hexagonal hafnium diboride by DFT (LDA) → heat of formation -1.10 eV per atom [observed: formation enthalpy = -336.1 kJ/mol]